DFT results

Compound & Symmetry & Case & Theory & Remark & Result & expt. \\
\hline
rhombohedral CGe$_2$Sn & R3m, No. 160 & under an applied pressure of 2 GPa & PBEsol & - & volume 18.8 Å³/atom & - \\
monoclinic Mg$_2$MoO$_8$Sc$_2$W & C2/m, No. 12 & - & HSE06 & not the ground state; doubtful: the cells may be in different spin or electronic states, so their differences needn't come from the stated change & formation energy -2.65 eV/atom & - \\
orthorhombic CCuLa$_2$ & Immm, No. 71 & - & MACE-MPA-0 (machine-learned potential) & - & shear modulus (Hill average) 18.16 GPa; Young's modulus (Hill average) 47.94 GPa; Poisson's ratio (Hill average) 0.320; longitudinal speed of sound in a polycrystal 3.438 km/s; transverse speed of sound in a polycrystal 1.770 km/s; elastic Debye temperature 201.0 K & - \\
trigonal Hf$_2$SeTe$_5$Zr & P3m1, No. 156 & under an applied pressure of 4 GPa & HISS+SOC & - & computed band gap 0.00 eV & - \\
rhombohedral FeNb$_2$V$_3$ & R-3m, No. 166 & (0001) biaxial strain, ε = +3% & HSE06 & - & volume 14.7 Å³/atom & - \\
Cd2BiSbO6 & R-3 & - & LDA & - & mean electron effective mass 0.31 m_e & - \\
InSb-I & - & (001) biaxial strain, ε = +1% & r²SCAN & - & energy relative to the unstrained cell 1.173 meV/atom; mean in-plane stress, positive in tension 0.565 GPa & - \\
rhombohedral O$_3$PbSn & R-3, No. 148 & - & HSE06 & doubtful: it relaxed to a cell whose proportions differ from the given one's by over 8% & volume 18.6 Å³/atom & O3PbSn (Fd-3m): volume 15.39 Å³/atom (diffraction) \\
Ti2NbTe2 & I4/mmm & - & vdW-DF2 & - & lowest optical phonon at the zone centre (negative if imaginary) 47.51 cm⁻¹ & - \\
cubic GaLa$_3$O & Pm-3m, No. 221 & - & PBEsol & - & volume 24.1 Å³/atom & - \\
tetragonal Al$_4$Hg$_3$InZn$_4$ & I4mm, No. 107 & - & PET-OMAD-S (machine-learned potential) & - & formation energy 0.06 eV/atom & - \\
triclinic CuHfHgNaSSe$_3$ & P1, No. 1 & - & SevenNet-0 (machine-learned potential) & - & shear modulus (Hill average) 9.00 GPa; Young's modulus (Hill average) 24.98 GPa; Poisson's ratio (Hill average) 0.388; longitudinal speed of sound in a polycrystal 2.973 km/s; transverse speed of sound in a polycrystal 1.274 km/s; elastic Debye temperature 142.0 K & - \\
monoclinic Al$_2$Cd$_4$NO$_4$P & Cm, No. 8 & - & MACE-MPA-0 (machine-learned potential) & - & formation energy -1.24 eV/atom & - \\
trigonal Al$_4$AsB$_2$P$_5$ & P3m1, No. 156 & (0001) biaxial strain, ε = +1.5% & AM05 & - & computed smallest direct gap 0.581 eV & - \\
orthorhombic BCFe$_2$ & Amm2, No. 38 & - & HSE06 & - & lowest optical phonon at the zone centre (negative if imaginary) 107.1 cm⁻¹ & - \\
K2CrOCl5 & Cm & - & revM11 & - & computed band gap 7.73 eV & - \\
FrAsN2 & Fd-3m & - & r²SCAN & - & computed band gap 0.00 eV & - \\
tetragonal C$_5$GeSi$_4$ & I-4, No. 82 & - & PBEsol & doubtful & mean electron effective mass 0.29 m_e & - \\
trigonal Pt$_2$Se$_7$TeZr$_2$ & P3m1, No. 156 & - & r²SCAN+rVV10 & - & density of states within about 0.4 eV of the Fermi level 0.186 states/eV per atom & - \\
tetragonal Au$_2$NiPdSn$_8$ & I4/mmm, No. 139 & - & MACE-MPA-0 (machine-learned potential) & - & lowest optical phonon at the zone centre (negative if imaginary) 46.00 cm⁻¹ & - \\
trigonal As$_3$Ga$_6$NP$_2$ & P3m1, No. 156 & - & PET-OMat-S (machine-learned potential) & - & lowest optical phonon at the zone centre (negative if imaginary) 40.34 cm⁻¹ & - \\
monoclinic As$_3$PSi$_2$Zn$_2$ & C2, No. 5 & (001) biaxial strain, ε = +3% & r²SCAN & - & lowest optical phonon at the zone centre (negative if imaginary) 89.22 cm⁻¹; mean electronic relative permittivity 10.96; long-wavelength refractive index (mean over directions) 3.310 & - \\
rhombohedral Lu$_2$NS & R3m, No. 160 & - & PBEsol & - & volume 15.9 Å³/atom & - \\
scheelite-type CaMoO$_4$ & - & (110) biaxial strain, ε = -0.5% & r²SCANh & - & computed band gap 4.80 eV & unstrained CaMoO4 (I41/a): band gap 3.87 eV (powder, optical band gap) \\